First-principles data

We ran GGA-PBEsol on orthorhombic FeB4 and found that its volume is 7.1 Å3/atom. Experimentally, it has a volume of 7.28 Å³/atom (diffraction). We ran GGA-PBE on a neutral Zr monovacancy in tetragonal BaZrO3 (I4/mcm) (30-atom cell, from the pure elements) (remark: doubtful) and found that its formation enthalpy is 16.46 eV.